DFT results

DFT (r2SCAN) run on tetragonal SnCdTl₂Se₄ (I-42m, tetragonal) finished: lattice parameter a = 8.162 Å, lattice parameter c = 6.934 Å; vs experiment: a = 8.049, c = 6.857 Å (polycrystal, powder X-ray diffraction)
hybrid DFT (HSE06) run on triclinic Nb₂Tl₄S₁₁ (P-1, triclinic) finished: lattice parameter a = 8.209 Å, b lattice parameter = 9.205 Å, lattice parameter c = 13.313 Å, α = 71.96 degrees, lattice angle β = 88.64 degrees, angle between the a and b axes = 84.24 degrees
r2SCANh run on cubic thorium monosulphide (ThS) (Fm-3m, cubic) finished: lattice parameter a = 5.714 Å; vs experiment: a = 5.682 Å (face-centred cubic)
DFT (r2SCAN) run on hexagonal cuprous hydride (CuH) (P6₃mc, hexagonal) finished: lattice parameter a = 2.830 Å, lattice parameter c = 4.539 Å; vs experiment: a = 2.89, c = 4.61 Å (wurtzite, X-ray and neutron diffraction)
r2SCAN+rVV10 run on reedmergnerite (NaSi₃BO₈) finished: lattice parameter a = 6.797 Å, b lattice parameter = 7.152 Å, lattice parameter c = 7.411 Å, α = 115.71 degrees, lattice angle β = 100.58 degrees, angle between the a and b axes = 106.96 degrees; vs experiment: a = 7.839, b = 12.373, c = 6.807 Å (triclinic feldspar, B ordered in T1o, single crystal, 300 K, C-1 setting, single-crystal X-ray diffraction, on the paper's own axes)
optB88-vdW run on orthorhombic CoLuC₂ (Amm2, orthorhombic) finished: lattice parameter a = 3.435 Å, b lattice parameter = 4.470 Å, lattice parameter c = 5.958 Å; vs experiment: a = 3.421, b = 4.488, c = 5.989 Å (295 K, powder X-ray diffraction, on the paper's own axes)
revPBE+D3 run on monoclinic EuKPSe₄ (P2₁/m, monoclinic) finished: lattice parameter a = 6.634 Å, b lattice parameter = 6.817 Å, lattice parameter c = 8.960 Å, lattice angle β = 108.97 degrees; vs experiment: a = 6.847, b = 6.952, c = 9.044 Å (crystal structure refinement, on the paper's own axes)
DFT (r2SCAN) run on L12 IrMn₃ finished: lattice parameter a = 3.823 Å; vs experiment: a = 3.778 Å (L12 ordered cubic)
vdW-DF3-opt2 run on ScNi2 (Fd-3m) finished: lattice parameter a = 6.851 Å; vs experiment: a = 6.926 Å (C15 Cu2Mg type)
r2SCAN+D3 run on hexagonal GaPtMn (P6₃/mmc, hexagonal) finished: lattice parameter a = 4.309 Å, lattice parameter c = 5.534 Å; vs experiment: a = 4.331, c = 5.574 Å (300 K, neutron powder diffraction)
rVV10 run on tetragonal AuCsBr₃ perovskite (I4/mmm, tetragonal) finished: lattice parameter a = 7.777 Å, lattice parameter c = 11.372 Å; vs experiment: a = 7.759, c = 11.308 Å (tetragonal distorted perovskite, powder X-ray diffraction)
vdW-DF3-opt2 run on monoclinic Ca₅B₃O₉F (Cm, monoclinic) finished: lattice parameter a = 8.114 Å, b lattice parameter = 16.041 Å, lattice parameter c = 3.518 Å, lattice angle β = 100.62 degrees; vs experiment: a = 8.129, b = 16.051, c = 3.539 Å (diffraction structure determination, on the paper's own axes)
BEEF-vdW run on cubic Al₂₀Ti₂La (Fd-3m, cubic) finished: lattice parameter a = 14.719 Å; vs experiment: a = 14.771 Å (298 K, diffraction)
SCAN run on Th2S3 (Pnma) finished: lattice parameter a = 10.831 Å, b lattice parameter = 3.921 Å, lattice parameter c = 10.979 Å; vs experiment: a = 10.99, b = 3.96, c = 10.85 Å (diffraction, on the paper's own axes)
DFT-PBEsol run on C14 Fe₂Sc finished: lattice parameter a = 4.822 Å, lattice parameter c = 7.915 Å; vs experiment: a = 4.954, c = 8.104 Å (powder, energy-dispersive XRD at zero pressure)
DFT (r2SCAN) run on tetragonal Cs₅P₅Se₁₂ (P-4, tetragonal) finished: lattice parameter a = 14.197 Å, lattice parameter c = 7.638 Å; vs experiment: a = 13.968, c = 7.546 Å (292 K, diffraction)
RPBE run on tetragonal In₅CoCe (P4/mmm, tetragonal) finished: lattice parameter a = 4.698 Å, lattice parameter c = 7.648 Å; vs experiment: a = 4.613, c = 7.551 Å (time-of-flight neutron powder diffraction)
PBE+D3 run on jeppeite (potassium hexatitanate) finished: lattice parameter a = 15.612 Å, b lattice parameter = 3.795 Å, lattice parameter c = 9.158 Å, lattice angle β = 99.87 degrees
DFT (r2SCAN) run on monoclinic SnGeS₃ (P2₁/c, monoclinic) finished: lattice parameter a = 7.556 Å, b lattice parameter = 10.739 Å, lattice parameter c = 6.848 Å, lattice angle β = 106.01 degrees; vs experiment: b = 10.22, c = 6.873 Å (on the paper's own axes)
optB88-vdW run on B20 RuGe finished: lattice parameter a = 4.902 Å; vs experiment: a = 4.85 Å (cubic)
hybrid DFT (HSE06) run on monoclinic hexavanadium tridecaoxide (V₆O₁₃) (C2/m, monoclinic) finished: lattice parameter a = 11.895 Å, b lattice parameter = 3.639 Å, lattice parameter c = 10.167 Å, lattice angle β = 100.92 degrees; vs experiment: a = 11.922, b = 3.68, c = 10.138 Å (on the paper's own axes)
revPBE run on zircon-type thulium(III) phosphate finished: lattice parameter a = 6.954 Å, lattice parameter c = 6.014 Å; vs experiment: a = 6.829, c = 5.98 Å (diffraction)
BEEF-vdW run on orthorhombic NiLuC₂ (Amm2, orthorhombic) finished: lattice parameter a = 3.478 Å, b lattice parameter = 4.502 Å, lattice parameter c = 6.004 Å; vs experiment: a = 3.451, b = 4.479, c = 5.986 Å (single crystal, 298 K, single-crystal XRD, on the paper's own axes)
HSEsol run on trigonal Ta₄Ba₅O₁₅ (P-3m1, trigonal) finished: lattice parameter a = 5.740 Å, lattice parameter c = 11.730 Å; vs experiment: a = 5.79, c = 11.75 Å (Ta4Ba5O15 type)